## Co3 Fe1 Ge1 in R-3m
r2SCAN results
B_0: 204 GPa

## Rh16Pt7Cu in Cm
r2SCAN results
B_0: 274 GPa

## B2 Fe2 Ta1 in I4/mmm
r2SCAN results
B_0: 243 GPa

## Bi6 Np1 O12 in R-3
r2SCAN results
B_0: 58 GPa

## Ga4 La3 in Immm
r2SCAN results
B_0: 56 GPa

## Cd1 Ni2 Sr1 in Pmma
PBEsol results
B_0: 61 GPa

## Ge1 In4 Sb2 Te1 in I-4
r2SCAN results
B_0: 43 GPa

## Ce1 Ga4 in Imma
r2SCAN results
B_0: 70 GPa

## B2 W3 in I41/amd
r2SCAN results
B_0: 350 GPa

## O6 Sc5 in C2/m
r²SCAN+rVV10 results
B_0: 170 GPa

## ScGa(PO4)2 in Pmc21
r²SCAN+U results
B_0: 54 GPa

## C1 Cr1 Ge1 V1 in P-3m1
PBEsol results
B_0: 210 GPa

## Nb4 P1 Te4 in Pbam
r2SCAN results
B_0: 18 GPa

## DyMgPd in P-62m
r2SCAN results
B_0: 77 GPa

## double perovskite Sr2ZnUO6
r2SCAN results
B_0: 127 GPa

## Ag2 S4 W1 in I-42m
r²SCAN+rVV10 results
B_0: 25 GPa

## As2 Cd1 K4 in R-3m
r2SCAN results
B_0: 16 GPa

## Al7 Mn1 O32 Ru8 in P-1
r2SCAN results
B_0: 237 GPa

## SmNi4Si in Cmmm
r2SCAN results
B_0: 164 GPa

## LiLaSb in P63/mmc
r²SCAN+rVV10 results
B_0: 54 GPa

## Ba3 Hg1 In1 in Cmcm
r²SCAN+rVV10 results
B_0: 18 GPa

## Bi3 La1 Ni4 O12 in P1
r²SCAN+U+rVV10 results
B_0: 146 GPa

## Bi1 Ca24 Co5 O36 in P-3
r²SCAN+U results
B_0: 118 GPa

## Cr3 O8 Rb1 in C2/m
r²SCAN+rVV10 results
B_0: 35 GPa

## Al5 Co1 Gd1 in Cmcm
r²SCAN+rVV10 results
B_0: 81 GPa

## Ag16 Mo1 Se8 Sn7 Te16 in Pm
r²SCAN+rVV10 results
B_0: 46 GPa

## Al2 S5 Zn2 in C2
r2SCAN results
B_0: 57 GPa

## Ti8GaC4 in I4/m
PBEsol results
B_0: 153 GPa

## rutile GeO2 in P42/mnm
LDA results
B_0: 252 GPa
experiment: bulk modulus 259 GPa (single crystal, ultrasonics)

## Gd2ZnTiO6 in P21/c
r²SCAN+U+rVV10 results
B_0: 188 GPa

## Ag2 Ge1 Te4 Zn1 in I-4
r²SCAN+rVV10 results
B_0: 49 GPa

## shirokshinite (KNaMg2Si4O10F2)
r2SCAN results
B_0: 74 GPa